Computed values

With DFT (PBEsol), we obtain for SnZrSi<sub>2</sub>CGe<sub>3</sub> (Cm, monoclinic) a volume per atom of 19.7 Å3/atom.

Calculations on HfSi3O8 (C2/m) with PET-OMAD-S (machine-learned potential) yield a volume per atom of 8.9 Å3/atom.

With GFN1-xTB (tight binding), we obtain for SnSi<sub>3</sub> (P-4m2, tetragonal) a volume per atom of 24.1 Å3/atom.

With DFT (PBEsol), we obtain for Sb<sub>4</sub>AlNAs<sub>4</sub> (I-4, tetragonal) a volume per atom of 23.6 Å3/atom.

With PET-MAD-S 1.6 (machine-learned potential), we obtain for Ta<sub>3</sub>C<sub>2</sub>Si (P6<sub>3</sub>/mmc, hexagonal) a volume per atom of 12.7 Å3/atom.

Calculations on SrAgO2 (P4/mmm) (+0.8% uniaxial strain along [001]) with HISS yield a volume per atom of 14.7 Å3/atom.

Calculations on Ti<sub>2</sub>Hf<sub>2</sub>As (P-3m1, trigonal) with MACE-MPA-0 (machine-learned potential) yield a volume per atom of 19.7 Å3/atom.

With DFT-LDA, we obtain for CoCa<sub>3</sub>C<sub>4</sub> (C2/m, monoclinic) (+1% isotropic strain within the (100) plane) a volume per atom of 14.6 Å3/atom.

Calculations on TiHfCN (Pmma, orthorhombic) with DFT (PBEsol) yield a volume per atom of 10.9 Å3/atom.

With HSE06 hybrid DFT, we obtain for HgSnSe (P3m1) a volume per atom of 29.9 Å3/atom.

With rVV10, we obtain for massicot (PbO) a volume per atom of 20.0 Å3/atom. When it is measured, the volume is 19.22 Å³/atom (diffraction).

Calculations on LaRh2Si2N (I4/mmm) with vdW-DF3-opt1 yield a volume per atom of 15.8 Å3/atom.

Calculations on YLiTl<sub>2</sub>I<sub>6</sub> (Fm-3m, cubic) with SevenNet-0 (machine-learned potential) yield a volume per atom of 41.3 Å3/atom.

With r2SCAN meta-GGA, we obtain for AgK<sub>2</sub>F<sub>3</sub> (Immm, orthorhombic) a volume per atom of 17.3 Å3/atom.

Calculations on GaAuNi<sub>2</sub> (P4/mmm, tetragonal) (-1.2% isotropic strain within the (001) plane) with r2SCAN+rVV10 yield a volume per atom of 12.7 Å3/atom.

With r2SCAN meta-GGA, we obtain for MgScRbBr<sub>6</sub> (P312, trigonal) a volume per atom of 35.3 Å3/atom.

With SevenNet-0 (machine-learned potential), we obtain for FeP4 (C2221) a volume per atom of 14.2 Å3/atom. In the lab, it shows a volume of 14.13 Å³/atom (diffraction).

Calculations on TiTe2 (P63mc) (+1.5% biaxial strain in the (0001) plane) with r2SCAN+D3(BJ) yield a volume per atom of 28.0 Å3/atom. Experimentally, unstrained TiTe2 (P-3m1) has a volume of 26.76 Å³/atom (diffraction).

With TM, we obtain for SnZrO<sub>4</sub> (I-4m2, tetragonal) a volume per atom of 14.3 Å3/atom.

With DFT-LDA, we obtain for Lu4O (Pm-3m) a volume per atom of 20.1 Å3/atom.

Calculations on SnCaF<sub>6</sub> (Fm-3m, cubic) with vdW-DF-cx yield a volume per atom of 19.4 Å3/atom.

Calculations on CuIr<sub>2</sub>Y<sub>2</sub> (Immm, orthorhombic) with HSE06 hybrid DFT yield a volume per atom of 19.5 Å3/atom.

With DFT (PBEsol), we obtain for YLuOs4Si4 (Cmmm) a volume per atom of 16.3 Å3/atom.

Calculations on Al<sub>3</sub>Fe<sub>3</sub>Pt<sub>2</sub>RuTi<sub>3</sub> (Imm2, orthorhombic) with r2SCAN meta-GGA (remark: doubtful) yield a volume per atom of 13.5 Å3/atom.